Simulation summary

CsSiS$_{3}$ [P-1, triclinic], fixed CsSiSe$_{3}$ cell by HSE06 => average nearest-neighbor distance 2.365 Å, average distance from the S site to its first coordination shell 2.135 Å
BaAg2SiSe2S2 [Fmm2] by MS1 => m$_{e}$* 0.21 m0
Zn$_{3}$PBrI$_{2}$ [Pm, monoclinic] by r2SCAN+SOC => V/N 28.8 Å³ per atom
Sr$_{2}$AsPS$_{6}$ [R3, rhombohedral] by HSE06+D3(BJ) => elastic tensor component C$_{13}$ 10.36 GPa, elastic tensor component C$_{33}$ 32.37 GPa, elastic tensor component C$_{44}$ 2.55 GPa, Poisson's ratio (Voigt–Reuss–Hill average) 0.376
MnAlF$_{5}$ [Immm, orthorhombic], (100)-plane biaxial strain: +2.4% by DD-r2SCANH => calculated energy band gap 9.73 eV
Al$_{3}$P$_{2}$As [I-4m2, tetragonal], (001)-plane biaxial strain: +1.5% by r2SCAN => energy relative to the unstrained structure 3.854 meV per atom, half-trace of the in-plane stress tensor (compression negative) 1.912 GPa
K2AsBr5 [C2], keeping the K2SbBr5 lattice by r2SCAN => calculated energy band gap 2.47 eV
BaSi6N8O [Imm2] by r2SCAN => longest Ba–neighbour distance in the first coordination sphere 2.808 Å
MgSc$_{2}$Al [Fm-3m, cubic] by SG4 => density of electronic states g(E) within roughly 0.2 eV on either side of the Fermi level 0.659 states/eV per atom, ⟨v$_{F}$⟩ 3.149 10⁵ m/s
Ba$_{4}$Mg$_{3}$ZnGe$_{4}$ [I-42m, tetragonal] by SevenNet-l3i5 (machine-learned potential) => incompressibility 25 GPa
NbHfS$_{4}$ [P-6m2, hexagonal] by HSE06+D3(BJ) => V/N 19.7 Å³ per atom
LaCuAl$_{5}$ [P4/mmm, tetragonal] by PBEsol => lowest optical phonon frequency at Γ (imaginary shown as negative) 111.7 1/cm, ρ$_{ab}$ (phonon-limited, 300 K) 17.62 uOhm cm, c-axis ρ$_{e}$-ph at 300 K 28.91 uOhm cm, electron-phonon coupling constant λ 0.491, conduction-electron mean free path at 300 K 7.607 nm
hexagonal GaP, at 1 GPa by PBEsol (remark: without LO-TO splitting) => highest phonon wavenumber at q = 0 (without LO–TO splitting) 372 1/cm; vs lab value: GaP (F-43m) at ambient pressure: highest zone-centre phonon = 364.8 cm⁻¹ (far-infrared ellipsometry)
Y2Se2Te [P-3m1] by PBEsol (remark: without LO-TO splitting) => highest phonon wavenumber at q = 0 (without LO–TO splitting) 200 1/cm
NaHSe [P2$_{1}$/m, monoclinic] by AM05 => V/N 19.7 Å³ per atom
Bi$_{3}$SbSSeTe$_{4}$ [Cm, monoclinic] by r2SCAN+D3(BJ) => density ρ 7.161 g/cm3, average nearest-neighbor distance 2.945 Å, unit cell dimension a 20.39 Å, b 4.252 Å, c-axis lattice parameter 7.381 Å, interaxial angle β in the conventional cell 96.71 degrees